Calculated properties

Formula  Space group  System  Functional  Remark  Result  measured
hcp Tl  -  under biaxial strain of -0.5% in the (0001) plane  PET-OMAD-S (machine-learned potential)  without LO-TO splitting  top optical phonon 80 cm-1  -
ordered CsGeBr1.5I1.5  #47  at 1.5 GPa  DFT (LDA)  -  volume 33.3 Å³/atom  -
Cu2InGaO4  P-3m1  -  DFT-PBE  doubtful  hole mass (harmonic mean over directions) 3.175 m_e  -
Pt7FeNi8  #69  cell parameters taken from Mn7FeNi8  DFT-PBE  -  mean distance to the nearest neighbour 2.469 Å; mean distance from the Pt site to its 14 nearest neighbours 2.698 Å  -
Mn2P2S3Se3  R3  +3% biaxial strain in the (0001) plane  DFT-PBE  -  largest spin moment on one atom 4.119 μB  unstrained MnPS1.5Se1.5 (alloy, layered rhombohedral, MnPSe3 type, R-3): ordered moment 4.37 μB (for Mn, 15 K, neutron magnetic PDF)
wolframite-type MgWO4  P2/c  -  DFT-PBEsol  -  mean electron mass 2.27 m_e  -
YSc2InN4  P2/m  -  PET-OMat-S (machine-learned potential)  -  lowest optical phonon at the zone centre (negative if imaginary) 111.0 cm⁻¹  -
Sn2GeSiO8  C2  +1.5% biaxial strain in the (100) plane, other dimensions held  DFT-PBEsol  -  mean distance to the nearest neighbour 1.741 Å; shortest distance from O to its first shell of neighbours 1.638 Å; longest distance from O to its first shell of neighbours 1.966 Å  -
Ni7Sn4  #187  -  DFT-PBE  -  density of states within about 0.4 eV of the Fermi level 0.593 states/eV per atom  -
In3GaPSb3  Pmm2  -  DFT-PBE  -  volume 32.2 Å³/atom  -
MnFeNi2  Pmmm  +1% biaxial strain in the (001) plane  PET-OMat-S (machine-learned potential)  doubtful: it relaxed to a cell whose proportions differ from the given one's by over 8%  volume 11.8 Å³/atom  -
Ti3Ta2Nb3C4  #156  under biaxial strain of +2.4% in the (0001) plane  DFT-PBEsol  -  density of states within about 0.4 eV of the Fermi level 0.745 states/eV per atom; energy relative to the unstrained cell 22.38 meV/atom; mean in-plane stress, positive in tension 10.60 GPa  -
TiW2  #65  under biaxial strain of +1.5% in the (001) plane  r²SCAN+rVV10  -  volume 16.0 Å³/atom  -
HfTaVC3  #15  -  PET-MAD-S 1.6 (machine-learned potential)  without LO-TO splitting  top optical phonon 717 cm-1  -
CuAu-ordered Al0.5Ga0.5N  -  -  HSE06@PBE  -  computed band gap 4.37 eV  -
Mo2Se3S  -  sheet  DFT-PBEsol  -  mean in-plane Young's modulus of the sheet 118.2 N/m  -
monoclinic Cu2GeS3  #9  under biaxial strain of -1% in the (001) plane  DFT-PBEsol  -  energy relative to the unstrained cell 2.097 meV/atom; mean in-plane stress, positive in tension -1.733 GPa  -
Ga2Al2SiO8  Cm  +1.5% biaxial strain in the (001) plane  HSE06@PBE  -  computed band gap 5.11 eV  -
Ge4Si3C  #156  -  DFT (LDA)  doubtful: it includes the strain energy of another functional's geometry  energy of formation 0.34 eV/atom  -
AlBNAs  #187  -  r²SCAN+D3(BJ)  -  volume 16.8 Å³/atom  -
Ni2ReSn  #225  -  DFT-PBE  -  density of states within about 0.2 eV of the Fermi level 0.975 states/eV per atom; mean Fermi velocity 2.444 10⁵ m/s; spin polarisation near the Fermi level -9.52 %; largest spin moment on one atom 1.099 μB  -
CsSrCl3  Cm  +1.5% uniaxial strain along [100]  DFT-PBEsol  -  volume 35.7 Å³/atom  -
AcN  P63mc  -0.75% biaxial strain in the (0001) plane  DFT (LDA)  -  volume 23.7 Å³/atom  -
Al3V3N8  #174  +0.8% uniaxial strain parallel to [1-100]  MACE-MPA-0 (machine-learned potential)  -  volume 12.9 Å³/atom  -